DFT results

La2MgVO6 (R-3), interstitial He (He_{i}) / r²SCAN (remark: in a cell of 20 atoms) / binding energy (BE) of one additional He atom: -1.84 eV / ΔV on adding one He atom: 7.9 Å^3
GdPb3 (Pm-3m) / r²SCAN / largest local moment: 7.18 Bohr magnetons / magnetization: 0.00 T / magnitude of the spin polarization at the Fermi level: 0.00 % / min(E_non-FM) − E_FM: -19 meV per magnetic atom
CdIn4As4Se (R3m) / the study of doping limits (r2SCAN, against HSE06's band edges) / n-type Fermi-level pinning position below the conduction band edge: -0.703 eV / p-type doping limit above the VBM: 0.14 eV
GdFe4B (P6/mmm), (20-21)-oriented surface / r²SCAN / surface energy σ: 2.2 J m⁻²
chromium uranate (CrUO4) (Pbcn), (102)-oriented surface / r²SCAN / surface energy σ: 1.5 J m⁻²
Th3RuTe2 (Cmcm) / r2SCAN+rVV10 / ρ: 10.63 g/cm3 / energy relative to the most stable decomposition products: 207 meV atom⁻¹ / cohesive energy (E_coh): 5.96 eV atom⁻¹ / Fermi-level density of states: 0.76 per eV per atom
LaAuBi2 (P4/nmm) / r²SCAN / ρ: 11.10 g/cm3 / energy relative to the most stable decomposition products: 66 meV atom⁻¹ / cohesive energy (E_coh): 3.70 eV atom⁻¹ / Fermi-level density of states: 0.38 per eV per atom
ZnSiSbP (I212121) / r²SCAN / V/N: 23 Å3/atom
TiCoSi (P-62m) / r²SCAN / total magnetic moment per atom: 0.0 μB per atom
magnesium oxide (MgO) / r²SCAN / V/N: 9 Å3/atom; vs experiment: volume = 9.35 Å³/atom (300 K, diffraction)
C40 TiSi2 (P6222), (11-21) surface / GGA-PBEsol / electron work function: 4.2 eV; vs experiment: TiSi2 (Fddd): work function = 4.1 eV
Ba3MoN4 (Pbca), (210)-oriented surface / r²SCAN / surface energy σ: 0.7 J m⁻²
lithium pyrosilicate (Li6Si2O7) (P-42_1m) / G₀W₀@r2SCAN, before the exciton / one-shot GW bandgap before subtracting the exciton binding energy: 8.38 eV
NiAsO3 (P-31m) / r2SCAN+U (remark: without LO-TO splitting) / highest optical phonon frequency at Γ: 824 cm^-1
NbSeS (Pnma), (100) surface / r2SCAN+D4 / electron work function: 5.8 eV
Cs2AgAl3F12 (R-3m) / G₀W₀@r2SCAN / computed G0W0 band gap: 7.97 eV